First-principles data

* NiCoLaP2 in I-4m2, biaxial ε∥ = -1%, (001) plane: DFT (LDA) DOS near EF (about ±0.2 eV) 1.004 states/eV per atom, spin polarization around the Fermi energy -8.43 %, largest atomic spin magnetic moment 0.248 Bohr magnetons
* Pb2HfNbO6 in R3m: SevenNet-l3i5 (machine-learned potential) c44 61.10 GPa, Poisson's ratio (Voigt–Reuss–Hill average) 0.327, vL (polycrystal) 4.682 km/s, polycrystalline shear wave velocity 2.376 km/s, θD from the mean sound velocity 326.8 K
* AlTe in C2/m: rev-vdW-DF2 theoretical energy gap 0.8 eV
* Bi2PtPdSr2 in Pc: MACE-MPA-0 (machine-learned potential) volume 29 Å³ per atom
* WTaSe3Te in P3m1, sheared by +4.5% between the [0001] and [1-100] axes: rVV10 minimum optical phonon frequency ω_min at the Γ point (imaginary modes negative) 14.47 cm-1
* CsBr3 in P-1: DFT (PBEsol) volume 46 Å³ per atom
* Cu2Al3 in P-3m1: DFT (PBEsol) DOS near EF (about ±0.2 eV) 0.263 states/eV per atom, Voigt–Reuss–Hill shear modulus 49.91 GPa, Young's modulus E in the Hill approximation 130.3 GPa, c11 186.9 GPa, c12 87.88 GPa, c13 56.56 GPa
* WN2 in Fd-3m, biaxial ε∥ = +2.4%, (001) plane: DFT (LDA) volume 25 Å³ per atom; vs measured: unstrained WN2 (R-3m): volume = 13.18 Å³/atom (diffraction)
* ScAg2In4 in P4/mmm: DFT (r2SCAN) E_f -0.2 eV/atom
* Fe5Mn3 in R32: MEAM (force field) (remark: without LO-TO splitting) highest Γ-point phonon frequency 293 cm-1
* Sn2CaS3 in I4/mmm: optB88-vdW volume 24 Å³ per atom
* AlMgNS in P4/mmm: DFT (r2SCAN) E_f -0.8 eV/atom
* GaAlY2O6 in P21/c: DFT (PBEsol) CBM effective mass 0.49 m_e
* Ag5MgSr in I-4m2: TM volume 20 Å³ per atom
* SnIrCa in P4/nmm, P = 3 GPa: hybrid DFT (HSE06) volume 22 Å³ per atom
* GePb3 in I-42d: MACE-MPA-0 (machine-learned potential) incompressibility 29 GPa
* NbW2VC4 in Cmm2: r2SCAN+SOC DOS near EF (about ±0.2 eV) 0.660 states/eV per atom
* MnKCsF2Cl4 in I-4m2: DFT (PBEsol) max. Γ phonon freq. (computed cell) 621.2 cm-1, largest atomic spin magnetic moment 2.518 Bohr magnetons
* BiZnK2Cs2P in R3m: hybrid DFT (HSE06) ρ 3.438 g cm⁻³, avg. NN distance rNN 3.038 angstrom, length of lattice vector a 6.273 angstrom, unit cell dimension c 27.61 angstrom, average distance between each P atom and its closest neighbour 2.209 angstrom, average distance between each Bi atom and its closest neighbour 2.584 angstrom
* InGa3N4 in Pmm2: DFT (r2SCAN) (remark: without LO-TO splitting) highest Γ-point phonon frequency 685 cm-1
* Ag3Rb2KSb2 in R-3m: DFT (r2SCAN) relative permittivity εr (electronic contribution, averaged over directions) 7.049, static refractive index n(0) averaged over directions 2.655
* Au2Y2S3O in Pm: DFT (r2SCAN) (remark: doubtful: it relaxed to a cell whose proportions differ from the given one's by over 8%) relative permittivity εr (electronic contribution, averaged over directions) 6.073, static refractive index n(0) averaged over directions 2.464
* CdNaAs in P-6m2: DFT (r2SCAN) volume 26 Å³ per atom; vs measured: CdNaAs (Pnma): volume = 22.71 Å³/atom (diffraction)
* In2K3Cl5 in I4/mmm: DFT (r2SCAN) volume 32 Å³ per atom